With DFT (r2SCAN), we obtain for CoAsS in Pca21 a bulk elastic modulus of 143 GPa. With DFT (r2SCAN), we obtain for LiGd2RuO6 in P21/c, #14 a bulk elastic modulus of 134 GPa. With DFT (r2SCAN), we obtain for the (221) CaPd3O4 surface in Pm-3n, #223 a γ_surf of 1.62 J/m². With r2SCAN with the gap of HSE06, with independent particles, we obtain for n = 3 Ruddlesden–Popper Sr4Ti3O10 an optical constant k of the film at 532 nm of 0.00 and a Re(ñ) of the film at 532 nm of 2.24. With DFT (r2SCAN), we obtain for Zr4CuP in P4/mcc, #124 a cell volume per atom of 18.9 Å³ per atom. With r2SCAN+rVV10, we obtain for Ag2ZnSiTe4 in I-4 (temperature: 300) a r2SCAN-BTE phonon thermal conductivity at 300 K, maximised over all directions of 1.15 W/(m K), an isotopically pure average lattice thermal conductivity at 300 K (r2SCAN, BTE) of 1.12 W/(m K), a 4-phonon to total scattering rate ratio for heat-carrying modes (phonon BTE, r2SCAN, 300 K) of 24.4 %, a cutoff MFP giving half of the total lattice thermal conductivity at 300 K by the BTE with the r2SCAN meta-GGA of 41.9 nm, a lattice thermal conductivity κa at 300 K from r2SCAN BTE calculations of 1.15 W/(m K) and a r2SCAN lattice thermal conductivity κL in the b direction at 300 K from the phonon Boltzmann equation of 1.15 W/(m K). With HSE06+D3, we obtain for ilmenite-type LiNbO3 in R-3, #148 a magnetic moment per atom of 0.00 μB/atom. Calculations on Ba2ScO4 in I4/mmm, #139 with DFT (r2SCAN) yield a minimum plasma frequency over polarization directions of 1.22 eV, a second-highest principal plasma energy divided by the highest of 0.69, a flat-surface solar absorptance of 79 % and a T_vis (daylight, 20 nm thick film) of 95 %. Calculations on La4Bi2O9 in P1, #1 with r2SCANh (remark: without LO-TO splitting) yield a highest phonon wavenumber at q = 0 (without LO–TO splitting) of 599 cm^-1. Calculations on Ca2Sn3O8 in C2/m (no spin) with r2SCAN+rVV10 yield a density ρ of 5.25 g/cm3 and a cohesive energy of 5.30 eV atom⁻¹. With r2SCAN+rVV10, we obtain for Zn4Si2O7(OH)2·H2O in Imm2, #44 a heat of formation of -1.90 eV atom⁻¹. Experimentally, it has a formation enthalpy of -3865 kJ/mol for Zn4Si2H4O10 (298.15 K, melt solution calorimetry). With hybrid DFT (HSE06), we obtain for ZrSi2O6 in C2/c, #15 a computed direct band gap of 5.92 eV.